DFT results

Sc₂In₂Se₅S (Cm, no. 8) / r2SCAN+D3(BJ) / theoretical minimum direct energy gap: 1.135 eV
VCrO₂ (R3̄m, no. 166) / AM05 (remark: not the ground state) / N(E) within ~0.2 eV of E_F: 0.750 states/eV per atom / average Fermi velocity: 2.723 10⁵ m/s / spin polarization near E_F: 11.46 % / largest on-site spin moment: 2.639 μ_B
LiLu₂AuO₂Te₂ (P4̄m2, no. 115) / DFT (PBEsol) / Voigt–Reuss–Hill shear modulus: 36.23 GPa / VRH Young's modulus: 94.04 GPa / C11: 149.2 GPa / C12: 51.07 GPa / C13: 48.74 GPa
Ag2SiSe3 (C2/c), on the lattice of Ag2SiS3 / HISS / theoretical bandgap energy: 0.9 eV
Ba₃SrSSe₃ (Pmmm, no. 47) / DFT (r2SCAN) / m_h* (harmonic average over directions): 0.551 m_0 / highest zone-center phonon frequency of the computed cell: 192.4 cm⁻¹ / mixing energy relative to Ba₄SSe₃ and Sr₄SSe₃ in the Pmmm structure: 10.82 meV/atom
ScGaAl₂N₄ (Cmmm, no. 65), -1% biaxial strain in the (100) plane / DFT (r2SCAN) (remark: without LO-TO splitting) / highest optical phonon frequency at Γ: 780 cm⁻¹
alpha-Ti (P63/mmc), +2% uniaxial strain along [0001] / MS-PBEl / mean atomic volume: 18 Å3/atom; vs measured: unstrained Ti (P63/mmc): volume = 17.66 Å³/atom (diffraction)
BaCaSn₃O₈ (Cm, no. 8) / MGGAC / theoretical minimum direct energy gap: 3.635 eV
Sb₄AlN₅ (R3m, no. 160), on the lattice of In4AlN5 / optB86b-vdW / N(E) within ~0.2 eV of E_F: 0.342 states/eV per atom
ZrIn₂Si (I4/mmm, no. 139) / hybrid DFT (HSE06) / theoretical bandgap energy: 0.0 eV
SrZn₂Ag₃ (P6/mmm, no. 191) / hybrid DFT (HSE06) / N(E) within ~0.2 eV of E_F: 0.272 states/eV per atom
Zr₂GaN (R3̄m, no. 166) / DFT-LDA / C13: 117.5 GPa / C33: 243.8 GPa / C44: 97.49 GPa / Poisson's ratio from the Hill-averaged bulk and shear moduli: 0.278 / longitudinal sound velocity v_l (polycrystalline): 6.211 km/s / transverse elastic wave velocity in the polycrystal: 3.444 km/s
Pd₂Au (C2/c, no. 15) / PBEsol+DMFT / largest long-lived d-shell local moment in the paramagnetic state: 0.103 μ_B / maximum instantaneous local moment of a d shell: 0.676 μ_B / quasiparticle mass renormalization: 1.171
Ca₄Bi₆O₁₃ (Amm2, no. 38), at 20 GPa / MACE-MPA-0+D3(BJ) (machine-learned potential) / lowest Γ-point phonon frequency excluding acoustic modes (imaginary reported as negative): 63.57 cm⁻¹
Zr₃In (Pm3̄n, no. 223) / PET-OMAD-S (machine-learned potential) / mean atomic volume: 22 Å3/atom; vs measured: Zr3In (Pm-3m): volume = 22.18 Å³/atom (diffraction)
MoP2 (Cmc21) / DFT (PBEsol) (remark: doubtful) / resistivity ρ at 300 K: 41 μΩ cm; vs measured: resistivity = 25.78 μΩ cm (orthorhombic Cmc21, single crystal, 300 K, four-probe resistivity)
Al₄BP₅ (R3m, no. 160) / DFT (PBEsol) (remark: doubtful) / electron band mass: 0.22 m_0
Zn2Sc3InO8 (R-3m) / DFT (r2SCAN) / theoretical minimum direct energy gap: 3.615 eV
LiZn₂AlS₄ (I4̄2m, no. 121) / hybrid DFT (HSE06) / theoretical minimum direct energy gap: 4.122 eV
chalcopyrite ZnSiSb₂ / rev-vdW-DF2 / theoretical bandgap energy: 0.3 eV
Pb₃Sn₂SeTe₄ (I4mm, no. 107), +2.4% uniaxial strain along [100], other dimensions held / hybrid DFT (HSE06) / theoretical minimum direct energy gap: 0.627 eV / strain energy per atom: 4.448 meV/atom / uniaxial stress σ (positive in tension): 1.750 GPa
SrMnGe (P4/nmm, no. 129) / DFT (PBEsol) / lattice parameter a: 3.971 angstrom / c-axis lattice parameter: 9.037 angstrom / ρ_calc: 5.014 g/cm3 / mean nearest-neighbor separation: 2.663 angstrom / shortest Ge nearest-neighbour distance: 2.420 angstrom / longest Ge bond length in the first coordination shell: 2.420 angstrom; vs measured: a = 4.398, c = 7.518 Å (diffraction)
WAs2 (P6422) / LDA (VWN) / N(E) within ~0.2 eV of E_F: 0.484 states/eV per atom
CaLa₂Te₃ (P3̄m1, no. 164), +5.4% shear strain between [0001] and [1-100] / AM05 / N(E) within ~0.2 eV of E_F: 0.432 states/eV per atom / strain energy per atom: 13.40 meV/atom / shear stress component: 2.494 GPa